Calculated properties

V5Ga4 (I4/mmm, no. 139), +0.75% biaxial strain parallel to (001)
functional: r2SCAN
lattice constant a: 8.651 Å
unit-cell parameter c: 3.383 Å
ρ: 6.999 g/cm3
mean NN distance: 2.581 Å
distance from vanadium to the closest atom in its first coordination shell: 2.553 Å
maximum distance from V to its first-shell neighbors: 2.973 Å

VNi5 (Cmmm, no. 65), -3% axial strain in the [001] direction
functional: r2SCAN
lattice constant a: 3.543 Å
b-axis length: 10.54 Å
unit-cell parameter c: 3.427 Å
ρ: 8.941 g/cm3
mean NN distance: 2.442 Å
distance from nickel to the closest atom in its first coordination shell: 2.429 Å

HfFeNi6 (P4/mmm, no. 123), +1% axial strain in the [001] direction
functional: PBEsol
lattice constant a: 5.080 Å
unit-cell parameter c: 3.588 Å
ρ: 10.52 g/cm3
mean NN distance: 2.479 Å
distance from hafnium to the closest atom in its first coordination shell: 2.540 Å
maximum distance from Hf to its first-shell neighbors: 2.593 Å

Co2PtPd (P4/mmm, no. 123), ferromagnetic
functional: PBEsol
lattice constant a: 2.645 Å
unit-cell parameter c: 14.64 Å
ρ: 13.60 g/cm3
mean NN distance: 2.612 Å

TiNbAl6 (C2/m, no. 12)
functional: r2SCAN
lattice constant a: 9.398 Å
b-axis length: 3.822 Å
unit-cell parameter c: 7.649 Å
ρ: 4.008 g/cm3
mean NN distance: 2.699 Å
β (conventional cell): 114.1 deg

TaW3C2N2 (Cm, no. 8), +0.8% axial strain in the [001] direction
functional: r2SCAN
lattice constant a: 7.582 Å
b-axis length: 2.914 Å
unit-cell parameter c: 7.677 Å
ρ: 15.47 g/cm3
mean NN distance: 2.192 Å
distance from carbon to the closest atom in its first coordination shell: 2.187 Å

IrAlO4 (I4_1md, no. 109), 7.5 GPa
functional: r2SCAN
lattice constant a: 6.208 Å
unit-cell parameter c: 5.936 Å
ρ: 8.223 g/cm3
mean NN distance: 1.874 Å
distance from iridium to the closest atom in its first coordination shell: 1.903 Å
maximum distance from Ir to its first-shell neighbors: 1.965 Å

MgHfN2 (P3m1, no. 156), -1% biaxial strain parallel to (11-20)
functional: HSE06
lattice constant a: 3.230 Å
unit-cell parameter c: 5.375 Å
ρ: 7.831 g/cm3
mean NN distance: 2.056 Å
distance from magnesium to the closest atom in its first coordination shell: 1.995 Å
maximum distance from Mg to its first-shell neighbors: 2.147 Å

Bi2Se2Te (R3m), +3% biaxial strain in the (0001) plane
functional: HSE06+D3
lattice constant a: 4.336 Å
unit-cell parameter c: 29.03 Å
ρ: 7.415 g/cm3
mean NN distance: 2.987 Å
distance from selenium to the closest atom in its first coordination shell: 2.891 Å
maximum distance from Se to its first-shell neighbors: 3.121 Å
experiment: unstrained Bi2Se2Te (tetradymite structure, R-3m): density 7.94 g/cm³ (from X-ray cell)

Co2Al5 (R-3m, no. 166), ferromagnetic
functional: PBEsol
lattice constant a: 2.757 Å
unit-cell parameter c: 43.70 Å
ρ: 4.376 g/cm3
mean NN distance: 2.527 Å
experiment: Co2Al5 (P63/mmc): density 4.329 g/cm³ (X-ray)

AgSn2Se3 (Immm, no. 71), +2% biaxial strain parallel to (001)
functional: r2SCAN
lattice constant a: 4.217 Å
b-axis length: 5.871 Å
unit-cell parameter c: 12.07 Å
ρ: 6.468 g/cm3
mean NN distance: 2.909 Å
distance from tin to the closest atom in its first coordination shell: 2.923 Å

Ni5Al2In (Cmmm, no. 65)
functional: r2SCAN
lattice constant a: 6.912 Å
b-axis length: 7.599 Å
unit-cell parameter c: 3.735 Å
ρ: 7.825 g/cm3
mean NN distance: 2.468 Å

RbKOsO2F4 (Cm), at 4 GPa
functional: HSE06
lattice constant a: 9.725 Å
b-axis length: 5.930 Å
unit-cell parameter c: 4.577 Å
ρ: 5.321 g/cm3
mean NN distance: 2.074 Å
distance from potassium to the closest atom in its first coordination shell: 2.776 Å

alpha-NaHg, 2 GPa
functional: PBEsol
lattice constant a: 6.481 Å
b-axis length: 10.89 Å
unit-cell parameter c: 5.086 Å
ρ: 8.276 g/cm3
mean NN distance: 3.107 Å
distance from sodium to the closest atom in its first coordination shell: 3.107 Å
experiment: NaHg (Cmcm): a = 7.19, b = 10.79, c = 5.21 Å (diffraction, on the paper's own axes)

C10H6F2N4 (P-1, no. 2)
functional: HSE06+D3
lattice constant a: 5.144 Å
b-axis length: 8.557 Å
unit-cell parameter c: 11.09 Å
ρ: 1.591 g/cm3
mean NN distance: 1.186 Å
experiment: a = 5.217, b = 8.701, c = 11.145 Å (single crystal, 293 K, single-crystal X-ray diffraction, on the paper's own axes)

PtPdSi (Amm2, no. 38), -1.5% axial strain in the [100] direction
functional: r2SCAN
lattice constant a: 3.506 Å
b-axis length: 11.23 Å
unit-cell parameter c: 6.533 Å
ρ: 12.76 g/cm3
mean NN distance: 2.452 Å
distance from platinum to the closest atom in its first coordination shell: 2.398 Å

BaYMn4P4 (P4/mmm, no. 123), 1.5 GPa
functional: PBEsol
lattice constant a: 3.768 Å
unit-cell parameter c: 11.05 Å
ρ: 6.034 g/cm3
mean NN distance: 2.404 Å
distance from barium to the closest atom in its first coordination shell: 3.260 Å
maximum distance from Ba to its first-shell neighbors: 3.768 Å

Zr3SSe3Te2 (P3m1, no. 156), +1.2% biaxial strain parallel to (0001)
functional: r2SCAN+D3(BJ)
lattice constant a: 3.867 Å
unit-cell parameter c: 18.93 Å
ρ: 5.405 g/cm3
mean NN distance: 2.716 Å
distance from sulfur to the closest atom in its first coordination shell: 2.594 Å
maximum distance from S to its first-shell neighbors: 2.594 Å

LiNbO3-type zinc tin trioxide (R3c, no. 161)
functional: HSE06
lattice constant a: 5.274 Å
unit-cell parameter c: 14.04 Å
ρ: 6.836 g/cm3
mean NN distance: 2.012 Å
distance from tin to the closest atom in its first coordination shell: 2.040 Å
maximum distance from Sn to its first-shell neighbors: 2.098 Å
experiment: a = 5.262, c = 14.003 Å (powder)

In2O3 (C2/m), -3% biaxial strain in the (001) plane
functional: r2SCAN
lattice constant a: 13.29 Å
b-axis length: 3.211 Å
unit-cell parameter c: 8.500 Å
ρ: 7.749 g/cm3
mean NN distance: 2.113 Å
distance from indium to the closest atom in its first coordination shell: 2.049 Å
experiment: unstrained In2O3 (cubic, Ia-3): density 7.18 g/cm³ (298 K)

ordered Cs3Ta0.5Nb0.5Po4 (P-43m, no. 215)
functional: r2SCAN
lattice constant a: 9.387 Å
ρ: 5.507 g/cm3
mean NN distance: 3.132 Å

RuAsSe (P21)
functional: HSE06
lattice constant a: 6.059 Å
b-axis length: 6.056 Å
unit-cell parameter c: 6.145 Å
ρ: 8.156 g/cm3
mean NN distance: 2.417 Å
β (conventional cell): 112.9 deg
experiment: RuAsSe (arsenopyrite type, P21/c): density 8.11 g/cm³ (298 K, X-ray density)

RuCo2Ni2Si10 (R3m, no. 160)
functional: r2SCAN
lattice constant a: 3.777 Å
unit-cell parameter c: 47.66 Å
ρ: 5.221 g/cm3
mean NN distance: 2.302 Å
distance from ruthenium to the closest atom in its first coordination shell: 2.391 Å
maximum distance from Ru to its first-shell neighbors: 2.532 Å

Ga2Al3O8 (C2/m), -1% uniaxial strain along [100]
functional: r2SCAN
lattice constant a: 9.649 Å
b-axis length: 5.729 Å
unit-cell parameter c: 4.897 Å
ρ: 4.585 g/cm3
mean NN distance: 1.857 Å
distance from aluminum to the closest atom in its first coordination shell: 1.869 Å

foordite tin niobate, +3% biaxial strain parallel to (001)
functional: r2SCAN
lattice constant a: 17.69 Å
b-axis length: 5.036 Å
unit-cell parameter c: 5.470 Å
ρ: 5.462 g/cm3
mean NN distance: 1.922 Å
distance from niobium to the closest atom in its first coordination shell: 1.843 Å
experiment: SnNb2O6 (C2/c): a = 17.12 Å (film, 20 nm, X-ray diffraction, on the paper's own axes)

L12 ErPt3
functional: PBEsol
lattice constant a: 4.047 Å
ρ: 18.85 g/cm3
mean NN distance: 2.862 Å
experiment: a = 4.05 Å (ordered Cu3Au type)

ZrTiIr (Imma), -0.5% biaxial strain in the (001) plane
functional: r2SCAN
lattice constant a: 5.352 Å
b-axis length: 5.486 Å
unit-cell parameter c: 7.127 Å
ρ: 10.52 g/cm3
mean NN distance: 2.731 Å
distance from iridium to the closest atom in its first coordination shell: 2.617 Å

LuScCu2Si2 (P-6m2, no. 187)
functional: PBEsol
lattice constant a: 4.060 Å
unit-cell parameter c: 13.59 Å
ρ: 6.902 g/cm3
mean NN distance: 2.514 Å

ScTaO4 (I41/a), at 20 GPa
functional: r2SCAN
lattice constant a: 4.878 Å
unit-cell parameter c: 10.02 Å
ρ: 8.078 g/cm3
mean NN distance: 1.931 Å
average distance from the Sc site to its 8 nearest neighbors: 2.155 Å

YMn2Ni3 (P6/mmm, no. 191)
functional: PBE
lattice constant a: 8.843 Å
unit-cell parameter c: 3.968 Å

ordered GaP0.4As0.2Sb0.4 (I-4m2, no. 119), -2% biaxial strain parallel to (001)
functional: r2SCAN
lattice constant a: 3.997 Å
unit-cell parameter c: 29.31 Å
ρ: 5.171 g/cm3
mean NN distance: 2.456 Å
distance from antimony to the closest atom in its first coordination shell: 2.577 Å
maximum distance from Sb to its first-shell neighbors: 2.586 Å

CoCu (P-3m1, no. 164), 10 GPa
functional: r2SCAN
lattice constant a: 2.457 Å
unit-cell parameter c: 12.16 Å
ρ: 9.598 g/cm3
mean NN distance: 2.442 Å
minimum nearest-neighbour distance for Cu: 2.457 Å